Computed values

According to PBE0@PBE, rock salt BaSe has a calculated minimum direct energy gap of 3.678 eV. As measured, BaSe (Fm-3m) has a smallest direct gap of 3.66 eV (NaCl structure, 2 K, at X).

At the GGA-PBEsol level, CaCuO2 [P4/mmm] (at 20 GPa) shows a unit-cell parameter a of 3.718 Å, a cell length c of 2.930 Å, a crystal density of 5.560 g/cm³, an average nearest-neighbour interatomic distance of 1.986 Å, a smallest first-neighbour distance of calcium of 2.367 Å and a maximum first-shell Ca–neighbour separation r_max of 2.367 Å. When CaCuO2 (P4/mmm) at ambient pressure is measured, a = 3.853, c = 3.177 Å (powder).

According to PET-OMat-S (machine-learned potential), VNbC2 [#187] (remark: without LO-TO splitting) has a highest optical phonon frequency at Γ of 708 cm-1.

At the r2SCAN+D3(BJ) level, rhombohedral Sb [R-3m] (remark: doubtful) shows a DOS near E_F (about ±0.4 eV) of 0.137 states/eV per atom.

According to GGA-PBEsol, SnAu5 [#155] (+1.6% uniaxial deformation along [0001]) has a DOS near E_F (about ±0.2 eV) of 0.244 states/eV per atom, an intraband plasma frequency ω_p (isotropic average) of 5.961 eV, an intraband plasma energy for polarisation parallel to the basal plane of 6.386 eV, an intraband plasma energy for polarisation parallel to the c axis of 5.005 eV, a (ρλ)_avg over directions of 13.74 10⁻¹⁶ Ω m² and a ρλ figure of merit for basal-plane transport of 11.80 10⁻¹⁶ Ω m².

According to r²SCAN, Mg2SrN2 [#164] has a V/N of 14.3 Å3/atom.

At the GGA-PBEsol level, B3 ZnO shows a V/N of 11.8 Å3/atom. As measured, ZnO (P63mc) has a volume of 11.90 Å³/atom (298 K, diffraction).

According to GLLB-SC, cassiterite (SnO2) (3 GPa) has an average electron effective mass of 0.25 m₀. In experiments on SnO2 (P42/mnm) at ambient pressure, the electron mass is 0.3 m_e (density-of-states).

At the GGA-PBEsol level, Ir2B [#225] shows a heat of formation of 0.07 eV per atom.

According to PET-OMAD-S (machine-learned potential), zinc-blende AlAs [F-43m] (-1.6% uniaxial strain along [001]) has an E_strained − E_unstrained of 1.128 meV atom⁻¹ and a uniaxial normal stress (compression negative) of -0.984 GPa.

At the GGA-PBEsol level, AuCu3-type Sn3Y [#221] shows a bulk modulus K of 65 GPa.

At the GGA-PBEsol level, CsCl-type RuHf shows a DOS near E_F (about ±0.2 eV) of 0.229 states/eV per atom, a mean Fermi velocity ⟨v_F⟩ of 7.250 10⁵ m/s, an intraband plasma frequency ω_p (isotropic average) of 4.398 eV and a (ρλ)_avg over directions of 20.98 10⁻¹⁶ Ω m².

At the GGA-PBEsol level, α-cristobalite SiO2 [#92] shows a V/N of 14.9 Å3/atom. As measured, it has a volume of 14.40 Å³/atom (338 K, diffraction).

At the GGA-PBEsol level, AlBN2 [R3m] (+1% uniaxial strain along [0001], other dimensions held) shows an E_strained − E_unstrained of 1.621 meV atom⁻¹ and a uniaxial normal stress (compression negative) of 6.586 GPa.

According to PBEsol+D3(BJ), cubic BaF2 [Fm-3m] (at 2.5 GPa) has an average electron effective mass of 0.48 m₀.

At the r²SCAN level, Ta3Nb [#123] shows a bulk modulus K of 195 GPa.